DFT results

## BaSb3 (P21/c), at 2 GPa
evGW@r2SCAN results
calculated minimum direct energy gap: 0.875 eV

## SrW2Se6 (C2/m)
HSEsol results
calculated minimum direct energy gap: 0.939 eV
median optical excitation energy: 2.938 eV

## tantalum niobium boride (TaNb₃B₄) (Pm-3m), uniaxially strained by +1.6% along [110]
r2SCAN+D3(BJ) results
volume: 12.1 Å³/atom

## CO2 (P6222)
AFQMC results
E_coh: 4.955 eV/atom

## Ba-Ca-Sn compound BaCa₂Sn (Cmcm)
MACE-MPA-0 (machine-learned potential) results
remark: doubtful: it relaxed to a cell whose proportions differ from the given one's by over 8%
G_VRH: 12.99 GPa
Young's modulus (Voigt–Reuss–Hill average): 32.90 GPa
isotropic Poisson ratio (VRH): 0.267
polycrystalline P-wave velocity: 3.420 km/s
vt (polycrystal): 1.929 km/s
θD from the mean sound velocity: 186.8 K

## U-Re-Os-Al compound U₄ReOsAl₆ (P-3m1), uniaxially strained by +1.5% along [0001]
LDA results
calculated bandgap: 0.00 eV

## bismuth nickel gallium oxide (BiNi₂GaO₆) (R3)
HSE06 results
highest spin moment of any atom: 1.703 μB

## GeSb₄STe₆ (P-3m1)
LDA (VWN) results
remark: doubtful: the gap is so narrow that the bands may be inverted
average electron effective mass: 0.14 m_0

## Xe (P6₃/mmc)
HSE06+BSE results
binding energy E_bind of the lowest momentum-direct exciton: 1.514 eV
first bright exciton energy EX: 5.869 eV
refractive index n at 589 nm with electron-hole interaction: 1.574
measured: Xe (solid, Fm-3m): exciton binding energy = 1 eV (single crystal, n=1 Frenkel exciton), refractive index = 1.49 (at 488 nm, 60 K)

## BeCu3S4 (P-43m)
r2SCAN results
B0: 93 GPa

## C9H7P3 (P-1), +1% biaxial strain in the (001) plane
r2SCAN+D3(BJ) results
remark: doubtful
average electron effective mass: 1.71 m_0

## CuS₂O₇ (P-1), same cell size and shape as CdS₂O₇
AM05 results
remark: doubtful: a missing or small moment may come from starting with too little spin, or none
net spin moment: 0.00 μ_B/atom

## CuPdTi2 (Pm)
MACE-MPA-0 (machine-learned potential) results
volume: 15.0 Å³/atom

## Ta-Nb-W-Co compound Ta₃NbW₂Co₂ (Pmm2)
r2SCAN+rVV10 results
remark: doubtful: a missing or small moment may come from starting with too little spin, or none
ΔEf: -0.01 eV/atom

## Sn₅STe₄ (Imm2), under 4 GPa pressure
HSE12s results
calculated bandgap: 0.00 eV

## Mg3Zn3Se4Te2 (P3m1)
AM05 results
average electron effective mass: 0.14 m_0

## Ta-Pd compound TaPd (R-3m)
RPA@r2SCAN results
energy relative to the P4/nmm phase: 249.9 meV atom⁻¹

## Pd-Mn-Ga compound Pd₂MnGa (Fm-3m), under 20 GPa pressure
r2SCAN results
mean carrier speed at the Fermi energy: 7.740 10⁵ m/s
highest spin moment of any atom: 3.968 μB

## L12 TiIr₃ (Pm-3m), under 8 GPa pressure
r2SCAN results
volume: 13.9 Å³/atom
measured: TiIr3 (Pm-3m) at ambient pressure: volume = 14.21 Å³/atom (diffraction)

## Na₆CrFeSi₂C₂O₁₄ (Pm)
PBEsol results
remark: not the ground state
net spin moment: 0.31 μ_B/atom

## FeCoPb (P63/mmc)
WC results
net spin moment: 1.20 μ_B/atom

## Mn2Co5Pt (P4mm), +2% biaxial strain in the (110) plane
PBEsol+DMFT results
max. long-lived d moment (PM state): 3.544 μB
maximum equal-time d-shell moment: 3.709 μB

## Pb₂Si₇C (R3m), same cell size and shape as Sn₂Si₇C
r2SCAN results
average DOS within approximately ±0.2 eV of the Fermi level: 0.129 states/eV per atom

## Pt-Cu-Au compound Pt₂Cu₃Au₃ (P2/m), ordering with P2/m symmetry, 67% of pairs unlike
LDA results
remark: doubtful: it includes the strain energy of another functional's geometry
ΔEf: -0.04 eV/atom

## RbTaP₂O₈ (C2/m), under uniaxial strain of +1.5% in the [001] direction, other dimensions fixed
r2SCAN results
remark: doubtful
average electron effective mass: 1.33 m_0

## ZrSnSe₂S₂ (P-4), (110)-plane biaxial strain: +2.4%, cell clamped out of plane
GLLB-SC results
remark: doubtful
orientationally averaged effective hole mass (harmonic average): 2.858 m_0

## yttrium tantalum oxide (Y₃TaO₇) (Cmcm), biaxially strained by -3% in the (010) plane
PBEsol results
calculated minimum direct energy gap: 3.232 eV

## La-Y-Zn-Ga compound LaYZn₂Ga₂ (P-3m1)
r2SCAN results
ΔEf: -0.66 eV/atom

## Nb-Mo-Fe compound Nb₅Mo₄Fe (P4/mmm)
PBEsol+DMFT results
max. long-lived d moment (PM state): 0.631 μB
maximum equal-time d-shell moment: 1.889 μB
ratio of the quasiparticle effective mass to the band mass: 1.286

## indium beta-alumina (InAl₁₁O₁₇), biaxially strained by -1% in the (10-10) plane
LDA results
calculated minimum direct energy gap: 3.806 eV

## Mg-Ag-Al compound Mg₃Ag₄Al (I4/mmm), same cell size and shape as Mg₃Pd₄Al
PBEsol results
average DOS within approximately ±0.2 eV of the Fermi level: 0.219 states/eV per atom

## Na₂Nb₂Se₃S (P3m1)
HSE06 results
calculated bandgap: 0.99 eV